DFT results

LuNi$_{2}$B$_{2}$C in I4/mmm
functional: AM05
remark: doubtful: it includes the strain energy of another functional's geometry
formation energy: -0.54 eV/atom

thortveitite-type Sc$_{2}$Si$_{2}$O$_{7}$
functional: DFT-PBE
remark: doubtful: it includes the strain energy of another functional's geometry
formation energy: -3.11 eV/atom

SnSi$_{3}$O$_{8}$ in Immm
functional: DFT-r2SCAN
formation energy: -2.53 eV/atom

SrLa$_{3}$Si$_{8}$ in C222
functional: MACE-MPA-0 (machine-learned potential)
formation energy: -0.59 eV/atom

Bi$_{2}$Sb$_{2}$STe$_{5}$ in Pm
functional: r2SCAN+D4
remark: doubtful: it includes the strain energy of another functional's geometry
formation energy: -0.20 eV/atom

RbAuI$_{3}$ in C2/m
functional: PET-OMat-S+D3(BJ) (machine-learned potential)
formation energy: -0.92 eV/atom

epsilon-Ti2N in P42/mnm
functional: DFT-PBE
formation energy: -1.33 eV/atom
expt.: formation enthalpy = -397.4 kJ/mol, or -1.373 eV/atom (handbook value quoted as experimental)

Sr$_{2}$CoNiO$_{5}$ in P4/mmm
functional: DFT-PBEsol
remark: doubtful: it includes the strain energy of another functional's geometry
formation energy: -1.84 eV/atom